Calculated properties

Crystal, Symmetry, Case, Functional, Atomic volume [Å³ per atom], measured
AuBe5-type Ni₅U, -, -, B3LYP+SOC, 13, -
Cu5Ge, R32, +1.5% uniaxial strain along [11-20], r²SCAN, 12, -
monoclinic BaLiLuTe₃, P2₁/m, -, r²SCAN, 33, -
monoclinic In₂KO₂Tl, Cm, under 2 GPa pressure, GGA-PBEsol, 20, -
monoclinic InLaSe₂TeZn, Pm, -, PET-OMAD-S (machine-learned potential), 30, -
GaAl2P3, P3m1, +0.8% uniaxial strain along [0001], GGA-PBEsol, 20, -
orthorhombic SeTe₃Zr, Ama2, -, GGA-PBEsol, 28, -
cubic Ag₃NO₄, P-43m, -, AM05, 13, -
cubic AgPdTi₂, Fm-3m, -, r²SCAN-L, 17, -
Bi3PTe6, R3m, -, rev-vdW-DF2, 32, -
orthorhombic Co₅Ni, Cmmm, -, SevenNet-0 (machine-learned potential), 11, -
monoclinic FeNb₂S₆, Cm, uniaxial [010] strain of +1.6%, r²SCAN+rVV10, 18, -
orthorhombic LaO₄Y₂, Cmcm, -1.5% biaxial strain parallel to (001), MACE-MPA-0 (machine-learned potential), 15, -
Zr2InN, P63/mmc, -0.8% biaxial strain in the (0001) plane, HSE, 17, -
rhombohedral As₄Ga₃In₄Sb₃, R3m, under 6 GPa pressure, r²SCAN, 26, -
orthorhombic AuCNO, Cmcm, under 8 GPa pressure, rev-vdW-DF2, 13, -
trigonal F₆IrNa₂, P-31m, under 5 GPa pressure, GGA-PBEsol, 12, -
rhombohedral CuInSn₆, R-3, -, HSE, 26, -
orthorhombic B₂S₄Sr, Cccm, -, HSE, 20, B2S4Sr (R-3): volume = 21.93 Å³/atom (diffraction)
trigonal AsGa₃N₅Sb₃, P3m1, under 3 GPa pressure, r²SCAN+D3(BJ), 16, -
tetragonal Al₄SbSe₃, I4/mmm, -, r²SCAN, 21, -
Co4Cu, I4/m, -, GGA-PBEsol, 11, -
ilmenite-type GeMgO₃, R-3, uniaxial [1-100] strain of -1%, r²SCAN, 10, unstrained GeMgO3 (R-3): volume = 9.67 Å³/atom (diffraction)
SrRh2SiGe, I4mm, -, r²SCAN, 19, -
monoclinic Al₂In₃P₅, C2/m, +2.4% biaxial strain parallel to (001), GGA-PBEsol, 19, -
tetragonal CoIrLaSi₂, I-4m2, -, rMS-RPBEl, 17, -
cubic LaRuZn₄, F-43m, -, GGA-PBEsol, 16, -
orthorhombic As₃Ga₄Sb, Cmc2₁, -, GGA-PBEsol, 24, -
orthorhombic CdMgTe₂, Amm2, uniaxial [010] strain of +2%, HSE, 36, -
rhombohedral BrNTi, R-3m, +1.5% biaxial strain parallel to (0001), r²SCAN+D3(BJ), 16, unstrained BrNTi (Pmmn): volume = 18.26 Å³/atom (diffraction)
tetragonal Pt₅SbSc, P4/mmm, -, MACE-MPA-0 (machine-learned potential), 18, -
tetragonal GeIr₂SiZr, I4mm, -, PET-MAD-S 1.6 (machine-learned potential), 16, -